## TeO$_3$ (space group #167)
r2SCANh results
calculated lowest direct bandgap: 2.93 eV
calculated E$_g$^SOC: 2.91 eV
density: 6.41 g cm⁻³
signed distance to the hull of all other phases (positive above): -55 meV atom⁻¹
lab value: band gap = 3.25 eV (VF3-type rhombohedral (phase I, beta-TeO3), powder), density = 5.08 g/cm³ (288 to 298 K)

## bromellite (BeO)
r²SCAN results
volume per atom: 6.8 Å³ per atom
lab value: volume = 6.90 Å³/atom (diffraction)

## Ni$_2$Pd$_6$Te (space group #65)
r²SCAN results
ΔE$_f$: -0.08 eV per atom

## MnNbN (space group #129)
PBEsol+DMFT at 600 K results
DMFT magnetic-ion character of the band-edge states (lesser of the two edge values, 0 if there is no gap or a broad band defines it): 0.00 %

## YZnGaO$_4$ (space group #62)
PET-MAD, harmonic, on a structure that the potential relaxed and DFT didn't results
lowest Γ-point optical phonon frequency from a machine-learned potential (negative if imaginary): 61 cm⁻¹
ML-potential frequency of the top Gamma-point phonon excluding the LO shift: 707 cm⁻¹
phonon ω$_{min}$ over cell-doubling q (ML potential, < 0 if imaginary): 43 cm⁻¹
imaginary soft-mode frequency from an ML potential (most negative value, 0 if none): 0 cm⁻¹
maximum phonon frequency (machine-learning potential): 729 cm⁻¹
average phonon frequency from a machine-learning interatomic potential: 326 cm⁻¹

## LiMoSiO$_4$ (space group #62), double counting: following, bands: r2scan, kelvin: 600
r2SCAN+DMFT at 600 K results
DMFT magnetic-ion character of the band-edge states (lesser of the two edge values, 0 if there is no gap or a broad band defines it): 85 %

## TiCr$_3$Al$_2$ (space group #164)
r²SCAN results
G-modulus: 70 GPa
Young's modulus: 172 GPa

## CaCu$_3$O$_4$ (space group #223)
r²SCAN results
volume per atom: 10.7 Å³ per atom

## AuSi (space group #11)
the learned potential PET-MAD, at its own relaxed structure and not DFT's results
volume V after geometry optimisation with a machine-learned force field: 21.28 Å³ per atom
MLIP formation energy (MLIP-relaxed structures): 0.196 eV per atom
ΔE$_{MLIP}$ vs. competing phases (all phases MLIP-relaxed): 198 meV atom⁻¹

## CoZr$_3$S$_6$ (space group #7)
r²SCAN results
density: 4.23 g cm⁻³
signed distance to the hull of all other phases (positive above): 28 meV atom⁻¹
cohesive energy per atom: 5.54 eV per atom

## LiNbN2 (space group R-3m), (0001) surface
r²SCAN results
surface energy: 0.80 J/m2

## Ti$_3$N (space group #182), (11-22) slab
r²SCAN results
surface energy: 2.49 J/m2